- AgGaTe2 [I-42d], (110) surface: HSE06, as a correction to r2SCAN+rVV10 ionization energy (HSE06) 5.39 eV, EA (HSE06) 4.16 eV
- ScIn3S6 [R3], (11-20)-oriented surface: HSE06, as a correction to r2SCAN+rVV10 (remark: about 0.6 eV less on a face of like energy; a learned potential puts a cut that couldn't be used 0.32 J/m² lower) ionization energy (HSE06) 7.30 eV, EA (HSE06) 4.92 eV
- monoclinic CoV2O6, (201)-oriented surface: HSE06, as a correction to r2SCAN+rVV10 ionization energy (HSE06) 8.73 eV, hybrid-functional (HSE06) electron affinity at the most stable facet 5.73 eV
- beta-NaAlO2, (100)-oriented surface: HSE06, as a correction to r2SCAN+rVV10 (remark: about 0.5 eV less on a face of like energy) ionization energy (HSE06) 7.17 eV, hybrid-functional (HSE06) electron affinity at the most stable facet 1.43 eV
- SiAs [P6_3/mmc], (0001)-oriented surface, against: water: HSE06, as a correction to r2SCAN+rVV10 ionization energy (HSE06) 5.04 eV, EA (HSE06) 4.09 eV
- SnGe4O9 [C2], (100)-oriented surface: HSE06, as a correction to r2SCAN+rVV10 ionization energy (HSE06) 8.10 eV, hybrid-functional (HSE06) electron affinity at the most stable facet 3.43 eV
- ZnGa2GeN4 [I-42m], (110)-oriented surface: HSE06, as a correction to r2SCAN+rVV10 ionization energy (HSE06) 6.64 eV, hybrid-functional (HSE06) electron affinity at the most stable facet 3.49 eV
- MgZn2Te3 [Cc], (010)-oriented surface: HSE06, as a correction to r2SCAN+rVV10 ionization energy (HSE06) 5.85 eV, hybrid-functional (HSE06) electron affinity at the most stable facet 3.11 eV
- Ba3ZnTiWO9 [P3m1], (11-20)-oriented surface, against: InP: HSE06, as a correction to r2SCAN (remark: about 1.4 eV less on a face of like energy) ionization energy (HSE06) 7.01 eV, EA (HSE06) 2.62 eV
- TmOBr [P4/nmm], (001)-oriented surface: HSE06, as a correction to r2SCAN+rVV10 (remark: 4f levels left out) ionization energy (HSE06) 7.79 eV, EA (HSE06) 2.29 eV
- bixbyite In2O3 [Ia-3], (111) surface: HSE06, as a correction to r2SCAN+rVV10 ionization energy (HSE06) 7.59 eV, EA (HSE06) 4.94 eV; vs expt.: electron affinity = 4.18 eV ((111) face, 300 K, photoemission); In2O3 (Ia-3): ionisation energy = 8.15 eV
- Ca2NiTeO6 [P2_1/c], (011)-oriented surface: HSE06, as a correction to r2SCAN+U+rVV10 (remark: about 1.0 eV more on a face of like energy) ionization energy (HSE06) 6.07 eV, hybrid-functional (HSE06) electron affinity at the most stable facet 1.83 eV